[GFN1-xTB (tight binding)] Ga2PAs (space group Cm): atomic volume = 23.2 Å³/atom
[PBE] intermetallic K₄CoBi₂ (space group #20): highest spin moment of any atom = 1.930 μ_B
[LDA] intermetallic TiWAl₄ (space group #38): density of states N(E) averaged over approximately EF ± 0.2 eV = 0.460 states/eV per atom
[vdW-DF-C09] ordered MoSe₁.₅Te₀.₅ (space group #156), +0.5% axial strain in the [112̄0] direction (remark: doubtful): CBM effective mass = 0.57 m₀
[PBEsol] W3MoO12 (space group I4mm), -2.4% uniaxial strain along [110] (remark: doubtful): CBM effective mass = 0.23 m₀
[PBEsol] lithium strontium indium antimonide (LiSr₂InSb₂) (space group #31), +0.75% shear deformation between [010] and [001]: density of states N(E) averaged over approximately EF ± 0.4 eV = 0.300 states/eV per atom
[PBE] In₂Ga₅As₂Sb₅ (space group #8), biaxially strained by -1% in the (100) plane: theoretical band gap = 0.00 eV
[LDA] intermetallic Fe₃CoNi₈ (space group #10), biaxially strained by +3% in the (010) plane: magnetic moment per atom = 1.22 μB per atom
[PBEsol] lead zirconium oxide (PbZrO₃) (space group #99), biaxially strained by -0.75% in the (001) plane: atomic volume = 14.3 Å³/atom [measured: unstrained PbZrO3 (Pbam): volume = 14.25 Å³/atom (300 K, diffraction)]
[PBEsol] CaHfB₄C₄ (space group #83): atomic volume = 9.3 Å³/atom
[MACE-MPA-0 (machine-learned potential)] zirconium hafnium oxide (ZrHf₂O₆) (space group #21): atomic volume = 25.5 Å³/atom
[r²SCAN] iridium platinum nickel silicide (IrPtNi₂Si₄) (space group #6): density of states N(E) averaged over approximately EF ± 0.2 eV = 0.259 states/eV per atom